DFT results

Calculations on Hf5Cd [P4/mmm] (+2% uniaxial strain along [100]) with r2SCAN+SOC yield a density of states within about 0.2 eV of the Fermi energy of 1.124 states/eV per atom, a total energy per atom referenced to zero strain of 2.902 meV atom⁻¹ and a uniaxial tensile stress (negative in compression) of 2.096 GPa.
Calculations on NaAlP2Se4S2 [#1] with HSE06+D3 yield a Γ-point frequency of the computational cell's topmost phonon branch of 553.0 cm-1 and a NaAlP2Se6–NaAlP2S6 mixing energy (C2 endmembers as reference) of 5.910 meV atom⁻¹.
Calculations on Mg2VTaN4 [#10] with SevenNet-0 (machine-learned potential) yield a bulk modulus K of 196 GPa.
With DFT (PBEsol), we obtain for NaMg3ZnPAs2 [Pmm2] an electron band mass of 0.39 m0.
Calculations on SrNiSeO6 [#149] (under 6 GPa pressure) with HSE06 hybrid DFT yield a computed band gap Eg of 3.2 eV.
Calculations on CsPbI3 [#63] with SG4 (remark: doubtful: it includes the strain energy of another functional's geometry) yield a formation enthalpy of -1.1 eV/atom. In experiments on CsPbI3 (Pnma), the formation enthalpy is -538.9 kJ/mol (solution calorimetry in DMSO).
With r2SCAN meta-GGA, we obtain for Fr6Se2IBr [#187] ((0001)-plane biaxial strain: -2%) a unit-cell parameter a of 8.524 Å, a c of 9.222 Å, a mass per unit volume of 4.873 g/cm^3, an average nearest-neighbor distance ⟨dNN⟩ of 3.595 Å, a shortest center-to-vertex distance in the Br coordination polyhedron of 4.262 Å and a longest Br–X distance (X = first-shell neighbor) of 4.262 Å.
With DD-r2SCANH, we obtain for In2Ga2SSe3 [#6] a computed Eg^dir of 1.852 eV.
With HSE06 hybrid DFT, we obtain for BaSnF6 [#225] a computed band gap Eg of 8.2 eV.
Calculations on Nb6Mo5W [#44] with HSE06 hybrid DFT yield a computed band gap Eg of 0.0 eV.
With N12, we obtain for W4Nb3Mo [#8] a density of states within about 0.2 eV of the Fermi energy of 0.489 states/eV per atom.
Calculations on AgTlS [#62] with r2SCAN meta-GGA (remark: without LO-TO splitting) yield an ω_max(Γ) of 266 cm-1.
Calculations on CaIr2O6 [#162] with HSE12s yield a largest local magnetic moment (spin contribution) of 1.054 Bohr magnetons.
With PET-OMAD-S (machine-learned potential), we obtain for V2AlC [#166] a formation enthalpy of -0.5 eV/atom. When V2AlC (P63/mmc) is measured, the formation enthalpy is -188 kJ/mol (give or take 0.037, at 298 K, from a reaction's equilibrium temperature).
Calculations on MgIr2ZnGa2 [P-3m1] with DFT (PBEsol) yield a lowest zone-centre optic mode frequency (negative when imaginary) of 65.54 cm-1, a basal-plane resistivity due to electron-phonon scattering at 300 K of 17.11 micro-ohm cm, a c-axis electron-phonon resistivity at 300 K of 36.77 micro-ohm cm, a λ of 0.572 and a mean free path of electrons at 300 K of 5.797 nm.
With r2SCAN meta-GGA, we obtain for CaV2O6 [#12] a computed band gap Eg of 3.2 eV.